Computed values

Task: estimate the hybrid DFT (HSE06) result for Cs2CdS2 in Ibam (+1.6% biaxial strain in the (010) plane, other dimensions held).
Answer: computed Eg 3.18 eV

Task: estimate the CAM-B3LYP+SOC result for ordered HgTeSe1.5S0.5 in No. 8 (+1.5% biaxial strain in the (001) plane, other dimensions held).
Answer: computed Eg 3.44 eV

Q: What does DFT (r2SCAN) give for the niobium carbide Nb3C2 in No. 127 (on the lattice of Nb3B2)?
A: The computed Eg is 0.00 eV.

Task: estimate the SCAN+rVV10 result for black P in Cmce (-1.5% uniaxial strain along [100]) (remark: doubtful: so small a gap may close between the k-points).
Answer: computed Eg 0.07 eV
Experimentally, unstrained P (orthorhombic black phosphorus (A17), Cmce) has a band gap of 0.35 eV.

Q: What does HSE06+D3(BJ) give for Zr2SnS3Se3 in No. 156?
A: The computed Eg is 0.87 eV.

Q: What does DFT (r2SCAN) give for Ta2AgAl in I4/mmm?
A: The computed Eg is 0.00 eV.

Q: What does DFT (PBEsol) give for the lanthanum cadmium oxide La2CdO2 in No. 69?
A: The computed Eg is 0.00 eV.

Task: estimate the PBEsol+D3(BJ) result for InAlPSb in Pmm2 (-1% biaxial strain in the (001) plane).
Answer: computed Eg 0.30 eV

Task: estimate the DFT (r2SCAN) result for InGa5P3Sb3 in No. 156 (at 3 GPa).
Answer: computed Eg 0.00 eV

Task: estimate the HSE12s result for A15 V3Ga in No. 223.
Answer: computed Eg 0.00 eV
Experimentally, V3Ga (Pm-3n) has a band gap of 0 eV (β, Cr3Si type, a metal, no gap).

Q: What does hybrid DFT (HSE06) give for Cd3ZnSe3Te in Cm (+1.5% uniaxial strain along [100])?
A: The computed Eg is 1.27 eV.

Task: estimate the GW (G₀W₀@r2SCAN) result for In3Al3GaSbAs6 in No. 8.
Answer: computed Eg 1.14 eV